## Ca1 Cd2 Sb2 (P$\bar{3}$m1), (10$\bar{1}$1) surface, t$_{film}$ = 7.1 Å
HSE06@PBE results
theoretical minimum vertical band gap: 1.408 eV

## Ga1 O3 Sc1 (R32)
DFT (PBEsol) results
volume per atom: 11 Å^3/atom

## Se1 Te2 (C2)
PET-OMAD-S+D3(BJ) (machine-learned potential) results
volume per atom: 27 Å^3/atom

## 3R-copper indium oxide
HSE06 hybrid DFT results
theoretical max. energy gap near E$_F$: 1.732 eV
theoretical energy separation between the highest filled and lowest empty states: 1.732 eV

## Hg1 Ru2 Si1 (P4/mmm)
DFT (PBE) results
electronic density of states near the Fermi level (within about 0.4 eV): 0.871 states/eV per atom

## NiSi (nickel monosilicide) (Pmmn), (010) surface, t$_{film}$ = 9.8 Å
PET-OMat-S (machine-learned potential) results
surface formation energy: 1.6 J/m2

## S1 Te2 Zr3 (R32)
PET-MAD-S 1.6 (machine-learned potential) results
Hill shear modulus: 65.90 GPa
VRH-averaged elastic modulus E: 163.1 GPa
max. Γ phonon freq. (computed cell): 265.4 cm-1
excess enthalpy over a mechanical mixture of P$\bar{6}$m2 ZrTe and P$\bar{6}$m2 ZrS: 110.9 meV/atom

## AgCrSe$_2$ (silver chromium diselenide) (R3m), Pb substitutional on Ag (Pb$_\text{Ag}$), 1-in-7 doping, with +1% equibiaxial strain parallel to (0001)
AM05 results
total magnetic moment per cell: 22 Bohr magnetons
maximum spin magnetic moment on a single atom: 3.415 Bohr magnetons

## Al4 As1 P3 (Pm)
DFT (PBE) results
volume per atom: 22 Å^3/atom

## GeSiO4 (P21), (100) surface, 4.4 Å film
DFT (PBE) results
theoretical band gap E$_g$: 4.1 eV

## Al3 Co1 Ni1 Pt1 (C2/m)
DFT (PBEsol) results
electronic density of states near the Fermi level (within about 0.4 eV): 0.514 states/eV per atom
spin polarization near the Fermi level: -6.60 %
maximum spin magnetic moment on a single atom: 0.413 Bohr magnetons

## tapiolite ferrous tantalate, (100) surface, t$_{film}$ = 9.6 Å
r2SCAN meta-GGA results
remark: doubtful: it includes the strain energy of another functional's geometry
surface formation energy: 1.2 J/m2

## Au1 Cu1 Sn2, thin (10$\bar{1}$0)-oriented layer, thickness t ≈ 7 Å
RPBE+D3 results
remark: doubtful
electronic density of states near the Fermi level (within about 0.2 eV): 0.535 states/eV per atom

## Bi1 Cd1 Cl1 S2 (Pnma)
DFT (PBEsol) results
lattice parameter a: 9.387 Å
lattice parameter b: 3.954 Å
cell length c: 12.52 Å
ρ$_{calc}$: 6.017 g/cc
avg. NN distance r$_{NN}$: 2.604 Å
min. internuclear distance: 2.556 Å
measured: a = 9.541, b = 3.97, c = 12.545 Å (293 K, diffraction, on the paper's own axes)

## As$_2$Te$_3$ (diarsenic tritelluride), Si substitutional on As (Si$_\text{As}$) (6-fold site) in a sheet, substitution level 1/12
PBE+rVV10L results
remark: doubtful: it includes the strain energy of another functional's geometry
energy of substitution: 0.2 eV

## Al2 B3 In1 N6 (P31m)
PET-MAD-S 1.6 (machine-learned potential) results
enthalpy of formation: -0.7 eV atom⁻¹